Simulation summary

Experimentally, C6H11F6N2P (P21/c) has a volume of 9.88 Å³/atom (173 K, diffraction). DFT (LDA) gives C6H11F6N2P (P21/c) a volume of 8.6 Å³/atom.